Simulation summary

Sm5Bi4Te in #87
functional: r2SCAN+rVV10
cell volume per atom: 32.3 Å³/atom

KLiSe in #129
functional: HSE06
calculated E_g (direct): 3.56 eV

Y2Ni3Rh in #166, compare: elements
functional: PBEsol
PBEsol equilibrium volume: 15.35 Å³/atom
energy of formation ΔE_f (GGA-PBEsol): -0.528 eV per atom

MgCoAl4 in Cmcm, (011) surface
functional: r2SCAN
specific surface energy: 1.36 J/m^2

Sr6Mg23 in #225
functional: r2SCAN
mean E_vac for a set of vacancies: 1.13 eV

Sr2Nb8O11 in I4/mmm
functional: r2SCAN
cell volume per atom: 13.3 Å³/atom

Bi3RuO7 in C2221, (011) surface
functional: the study of adsorption in HSE06+D4 (starting from r2SCAN's structures)
adsorption energy E_ads of OH calculated using HSE06 with the D4 dispersion correction: 0.20 eV

Sr5Ta4O15 in P-3m1, (0001) surface
functional: the study of adsorption in HSE06 (starting from r2SCAN's structures)
ΔE_ads(OH) at the HSE06 level: 2.17 eV

BS (boron monosulfide) in #160
functional: optB86b-vdW
formation energy per atom: -0.46 eV per atom

MgZn2As2 in P-3m1, (0001) surface, against: InP
functional: r2SCAN+rVV10
IE (semilocal DFT): 4.29 eV
electron affinity χ from a semilocal functional: 3.80 eV

MnSi2Te4(0001) slab in #166
functional: r2SCAN+rVV10
specific surface energy: 0.17 J/m^2

V3AsO in Cmcm, (130) surface, slab: large
functional: BEEF-vdW, on RPBE's structures
energy of adsorption E_ad of hydrogen at the BEEF-vdW level: -0.43 eV

TlTaO4 in #13
functional: HSE06
calculated energy band gap: 3.66 eV

CaRh6Si3As in P-6m2, (10-11) surface
functional: RPBE
remark: on the CaRh side of (10−11), next to Rh
final-state energy E_FS for H2 dissociation (adjacent fragments, RPBE): -1.18 eV

CaY2S4 in #62, pH: 7
functional: a Pourbaix diagram (r2SCAN+rVV10, with tabulated energies of ions and oxides)
aqueous decomposition free energy ΔG_pbx at 1.23 V and pH 7: 5.19 eV per atom
atomic fraction lost to dissolution or gas evolution at pH 7 and 1.23 V (excluding O and H): 100 %
volume of oxygen-bearing solid decomposition products relative to the original volume at 1.23 V and pH 7: 0.0

Ba3Au3Zn2 in Cmcm, neutral Zn vacancy, Zn-rich
functional: r2SCAN
formation enthalpy: 0.28 eV